Simulation summary

When ZrTaCu₂ (P4mm) is calculated with EAM (force field) (remark: without LO-TO splitting), the maximum zone-center phonon frequency (no LO-TO splitting) is 246 cm^-1.

When MgZnO₂ (P-6m2) (under biaxial strain of -0.5% in the (10-10) plane) is calculated with LDA, the calculated bandgap energy is 1.31 eV. Experimentally, Mg0.5Zn0.5O (alloy) has a band gap of 4.5 eV (film, metastable solid solution).

We ran r²SCAN on a sheet of GeSe (+3% biaxial strain in its plane) and found that its VBM depth below vacuum is 4.81 eV.

When cristobalite-type germanium(IV) oxide (P4₁2₁2) (under biaxial strain of +1.2% in the (001) plane) is calculated with mBJ, the calculated lowest direct bandgap is 6.053 eV. Measurements on unstrained GeO2 (rutile, P42/mnm) find a band gap of 4.68 eV (10 K, optical absorption).

When ZrCrN₂ (P4/mmm) is calculated with r²SCAN, the atomic volume is 10.9 Å³ per atom.

When paratellurite (tellurium(IV) oxide) is calculated with GGA-PBE, the atomic volume is 15.7 Å³ per atom. Experimentally, it has a volume of 14.66 Å³/atom (diffraction).

We ran GGA-PBE on Ba₂TiSnO₆ (Pmm2) (+0.5% [001] uniaxial strain) and found that its longest O–neighbour distance in the first coordination sphere is 2.107 Å and its average strain perpendicular to the loading direction is -0.110 %.

When HfCd₂ (P6₃/mmc) is calculated with LAK, the density of states N(E) averaged over approximately EF ± 0.4 eV is 0.847 states/eV per atom.

When Sb₃Ga₃N₄As₂ (P3m1) is calculated with LDA, the density of states N(E) averaged over approximately EF ± 0.4 eV is 0.287 states/eV per atom.

When fluorite-type cobalt disilicide (Fm-3m) (under biaxial strain of +2% in the (001) plane, other dimensions fixed) is calculated with RPBE (remark: without LO-TO splitting), the maximum zone-center phonon frequency (no LO-TO splitting) is 315 cm^-1.

When HfZrC₂ (Imma) is calculated with LAK (remark: doubtful: it includes the strain energy of another functional's geometry), the energy per atom referenced to the R-3m atomic arrangement is 1.334 meV/atom.

We ran GGA-PBE on Ni5Ga3Sn2 (Cmcm) and found that its largest atomic spin magnetic moment is 0.000 μ_B.

We ran r2SCAN+rVV10 on TaWS₄ (P-6m2) (under biaxial strain of +1.5% in the (0001) plane) and found that its density of states N(E) averaged over approximately EF ± 0.2 eV is 0.380 states/eV per atom.

We ran LDA on AsVSe₂Te₂ (P2/m) and found that its density of states N(E) averaged over approximately EF ± 0.4 eV is 0.482 states/eV per atom and its largest atomic spin magnetic moment is 0.882 μ_B.

When InGaAl₂O₆ (P-3m1) is calculated with LDA, the direction-averaged hole mass mh (harmonic mean) is 1.404 mₑ.

We ran GGA-PBEsol on hcp Ni (P63/mmc) (+1.5% biaxial strain in the (0001) plane) and found that its out-of-plane strain normal to (0001) is -1.133 %.

When SnMgS₂ (P4mm) is calculated with rev-vdW-DF2, the ΔEf is -0.80 eV/atom.

We ran PET-OMat-S (machine-learned potential) on Li3Mg3Ag2 (Amm2) and found that its atomic volume is 18.6 Å³ per atom.

When Al₂TaNbO₈ (Cm) is calculated with r2SCAN+D3(BJ)-ATM, the atomic volume is 11.7 Å³ per atom.

We ran SevenNet-0 (machine-learned potential) on MgPtO₂ (R-3m) and found that its lowest q = 0 optical phonon frequency ν_opt (minus sign if imaginary) is -55.21 cm^-1.

We ran PET-OMat-S (machine-learned potential) on KCrP2O7 (C2) and found that its compression modulus is 40 GPa.

We ran PBE+D3(BJ) on monoclinic RbH2PO4 (P21/c) (remark: doubtful: it includes the strain energy of another functional's geometry) and found that its ΔEf is -1.90 eV/atom. In experiments on RbH2PO4 (I-42d), the formation enthalpy is -1569.7 kJ/mol, or -2.0336 eV/atom (298 K).

When hafnium zirconate (C2/m) is calculated with GGA-PBE (remark: doubtful), the direction-averaged hole mass mh (harmonic mean) is 5.144 mₑ.

We ran GGA-PBE on Ga₆AsN₅ (P31m) (under biaxial strain of -0.8% in the (0001) plane) and found that its out-of-plane strain normal to (0001) is 0.358 %.